MnC6N6H8O2 [No. 12], neutral oxygen vacancy (V_O), 46-atom supercell
functional: sX-LDA
theoretical maximum bandgap in the neighbourhood of the Fermi energy: 5.313 eV
theoretical HOMO-LUMO gap: 5.313 eV
total spin magnetic moment of the cell: 10 μ_B
largest atomic spin magnetic moment: 4.688 μ_B

Cu2GeSSe2 [Cm], P substituting for S, 1 in 6
functional: r2SCAN
theoretical maximum bandgap in the neighbourhood of the Fermi energy: 0.263 eV
theoretical HOMO-LUMO gap: 0.000 eV

HMnOCl [Cmc21], neutral Mn-on-Cl antisite, 32-atom cell
functional: HISS
theoretical maximum bandgap in the neighbourhood of the Fermi energy: 1.484 eV
theoretical HOMO-LUMO gap: 1.484 eV
total spin magnetic moment of the cell: 4 μ_B
largest atomic spin magnetic moment: 4.472 μ_B

In2GaP3 [No. 25]
functional: DD-r2SCANH
theoretical maximum bandgap in the neighbourhood of the Fermi energy: 1.742 eV
theoretical HOMO-LUMO gap: 1.742 eV

AgC6F5 [No. 63], boron at the carbon position (B_C) (site 1 of 4), with 4.17% boron
functional: r2SCAN+rVV10
theoretical maximum bandgap in the neighbourhood of the Fermi energy: 2.208 eV
theoretical HOMO-LUMO gap: 0.551 eV

tetragonal SrTiO3 [I4/mcm], Nb substituting for Ti, 1 in 8
functional: r2SCAN
theoretical maximum bandgap in the neighbourhood of the Fermi energy: 2.376 eV
theoretical HOMO-LUMO gap: 0.000 eV
expt.: undoped SrTiO3 (perovskite, I4/mcm): band gap 3.26 eV (single crystal, 3 K, optical absorption)

Cs3MnI5 [I4/mcm], Ra substituting for Cs (10-fold site), 1 in 12
functional: PBEsol
theoretical maximum bandgap in the neighbourhood of the Fermi energy: 2.137 eV
theoretical HOMO-LUMO gap: 0.000 eV

Fr2NiCl6 [No. 225], neutral chlorine antisite on the nickel site (Cl_Ni), 36-atom supercell
functional: HSE06
theoretical maximum bandgap in the neighbourhood of the Fermi energy: 1.639 eV
theoretical HOMO-LUMO gap: 0.000 eV

K3NaFe2O8 [No. 164], manganese at the iron position (Mn_Fe), 1-in-4 replacement
functional: sX-LDA
remark: doubtful
theoretical maximum bandgap in the neighbourhood of the Fermi energy: 1.445 eV

MgPb3S2Se2 [No. 160]
functional: revTPSS
theoretical maximum bandgap in the neighbourhood of the Fermi energy: 0.340 eV
theoretical HOMO-LUMO gap: 0.340 eV

InGaAs2 [No. 25]
functional: r2SCAN+D3(BJ)-ATM
theoretical maximum bandgap in the neighbourhood of the Fermi energy: 0.347 eV
theoretical HOMO-LUMO gap: 0.347 eV
expt.: Ga0.5In0.5As (alloy, F-43m): band gap 0.72 eV (polycrystal, 300 K, direct, n = 5e16 to 2.5e18 cm-3, photoconductivity)

rhombohedral Al4C3
functional: HSE06
theoretical maximum bandgap in the neighbourhood of the Fermi energy: 2.167 eV
theoretical HOMO-LUMO gap: 2.167 eV
expt.: band gap 2.3 eV (single crystal, optical absorption)

Cd5SSeTe3 [Cm], neutral Cd vacancy (next to 1 Se and 3 Te), 30-atom cell
functional: HSE06
remark: doubtful: the moment doesn't fit the electron count, so bands are partly filled on this k-mesh
theoretical maximum bandgap in the neighbourhood of the Fermi energy: 0.609 eV
theoretical HOMO-LUMO gap: 0.000 eV
total spin magnetic moment of the cell: 1 μ_B
largest atomic spin magnetic moment: 0.168 μ_B

BaIrSbO6 [P312]
functional: ωB97X
remark: doubtful
theoretical maximum bandgap in the neighbourhood of the Fermi energy: 6.702 eV

ilmenite-type ZnSnO3 [No. 148]
functional: HSE06
theoretical maximum bandgap in the neighbourhood of the Fermi energy: 3.422 eV
theoretical HOMO-LUMO gap: 3.422 eV
expt.: optical gap 3.7 eV (at an unstated temperature, by optical absorption)

SnSi4 [No. 119]
functional: HSE06
theoretical maximum bandgap in the neighbourhood of the Fermi energy: 0.574 eV
theoretical HOMO-LUMO gap: 0.574 eV